Formula, Space group, System, Theory, Calculated min. direct gap [eV], experiment
rhombohedral ordered YSc0.5Al0.5N2, "R-3m, no. 166", -, WC, 1.200, -
zinc-blende aluminium arsenide, "F-43m, no. 216", uniaxially strained by +1.5% along [001], GW (G0W0 from PBE), 2.878, unstrained AlAs (F-43m): smallest direct gap 2.9 eV (300 K)
MgAl2O4 spinel, Fd-3m, "-4.5% biaxial strain in the (001) plane, other dimensions held", PBE0@PBE, 8.764, -
wurtzite ZnO, P63mc, -, PW91, 0.757, "band gap 3.37 eV (powder, 10 K, photoluminescence)"
wurtzite zinc(II) sulfide, "P6_3mc, no. 186", at 10 gigapascals, GW (G0W0 from PBE), 3.925, "ZnS (2H, P63mc) at ambient pressure: band gap 3.91 eV (2 K, gap at Gamma)"
tetragonal ordered Sc0.5In0.5N, "P4/mmm, no. 123", -, WC, 0.940, -
rock-salt SrSe, Fm-3m, -, GGA-PBEsol, 2.621, "smallest direct gap 4.47 eV (NaCl structure, 2 K, at X)"
cubic lithium fluoride (LiF), "Fm-3m, no. 225", -, PBE+D3(BJ), 9.225, band gap 14.2 eV